DFT results

1. tetragonal barium peroxide in I4/mmm, uniaxial strain ∥ [100]: +2%: PET-OMat-S (machine-learned potential) V/N 17.4 Å3/atom [expt.: unstrained BaO2 (I4/mmm): volume = 16.33 Å³/atom (diffraction)]
2. Fe-Co-Ni compound FeCoNi2 in Pmm2, uniaxial strain ∥ [001]: +1%: MACE-MPA-0 (machine-learned potential) V/N 11.3 Å3/atom
3. LaB12Pb in P4/mmm, +2% isotropic strain within the (001) plane: PBEsol V/N 10.7 Å3/atom
4. Co2ZrTi2 in I4/mmm: PBEsol V/N 15.5 Å3/atom
5. ruthenium iridium oxide Ru3IrO8 in C2/m, -0.75% isotropic strain within the (001) plane: BLYP V/N 11.1 Å3/atom
6. strontium chromium arsenide SrCr2As2 in I4/mmm, uniaxial strain ∥ [001]: +2.4%: r2SCAN (remark: doubtful: it relaxed to a cell whose proportions differ from the given one's by over 8%) V/N 21.0 Å3/atom
7. Cd5PbS2Se4 in Cm, uniaxial strain ∥ [010]: +0.75%: r2SCAN V/N 29.2 Å3/atom
8. WNbS2Se2 in P3m1, -2.4% isotropic strain within the (0001) plane: GFN1-xTB (tight binding) V/N 16.6 Å3/atom
9. Pt-Ag-Cu compound Pt2AgCu5 in Cmmm, -1.5% isotropic strain within the (010) plane: PBEsol V/N 12.9 Å3/atom
10. InGaS2 in P-6m2, -1% biaxial strain in the (0001) plane: PET-OMAD-S+D3(BJ) (machine-learned potential) V/N 22.1 Å3/atom
11. Ag-In-Bi compound Ag2In2Bi in Cm: PBEsol V/N 22.4 Å3/atom
12. CuNiSbAs in P3m1: PBE V/N 17.5 Å3/atom
13. H4MgCdO4 in C2/m: LDA+U V/N 8.3 Å3/atom
14. ZrTiSe4 in P-4m2: PET-OMat-S (machine-learned potential) V/N 23.2 Å3/atom [expt.: ZrTiSe4 (P2/m): volume = 23.13 Å³/atom (diffraction)]
15. TaSiC2 in P3m1, +2% isotropic strain within the (0001) plane: PET-OMat-S (machine-learned potential) V/N 12.7 Å3/atom
16. Mg3SeTe2 in Imm2, +0.75% isotropic strain within the (010) plane: PBEsol V/N 31.0 Å3/atom
17. Zr2AsN2 in I4/mmm, at 2 GPa: PET-OMat-S (machine-learned potential) V/N 16.3 Å3/atom
18. SiC3 in P-4m2: TPSS V/N 8.1 Å3/atom
19. AlB5P6 in P-62m, at 4 GPa: GFN1-xTB (tight binding) V/N 15.4 Å3/atom
20. SrSnO2 in P21/m: rev-vdW-DF2 (remark: doubtful) V/N 20.1 Å3/atom
21. anatase hafnium oxide: r2SCAN V/N 13.8 Å3/atom [expt.: HfO2 (P21/c): volume = 11.53 Å³/atom (diffraction)]
22. AlB2-type hafnium diboride in P6/mmm: r2SCAN V/N 9.9 Å3/atom [expt.: volume = 9.90 Å³/atom (diffraction)]
23. BaSrTi2O6 (BST50) in P4mm, uniaxial strain ∥ [110]: -0.8%: rigid-ion Morse (force field) V/N 12.4 Å3/atom
24. rubidium sodium oxide RbNaO in P4/nmm, at 3 GPa: PET-OMat-S (machine-learned potential) V/N 21.0 Å3/atom
25. Al4SbPS3 in P-6m2, at 2 GPa: r2SCAN+D4 V/N 20.0 Å3/atom
26. cobalt nickel oxide CoNiO2 in R-3m, -2.4% isotropic strain within the (11-20) plane: rigid-ion Morse (force field) V/N 9.1 Å3/atom
27. SrAl2ZrO6 in I-42m, at 5 GPa: PBEsol V/N 9.9 Å3/atom
28. cobalt platinum nickel silicide Co2PtNiSi4 in Pm: PBE V/N 12.8 Å3/atom
29. L10 NiCu in P4/mmm: LDA V/N 10.4 Å3/atom
30. tin silicide SnSi3 in P3m1, uniaxial strain ∥ [1-100]: +1.2%: GFN1-xTB (tight binding) V/N 24.3 Å3/atom
31. In2BAsSb2 in P3m1: LDA V/N 25.8 Å3/atom
32. Dy4MnSe7 in Cm: PBE V/N 25.1 Å3/atom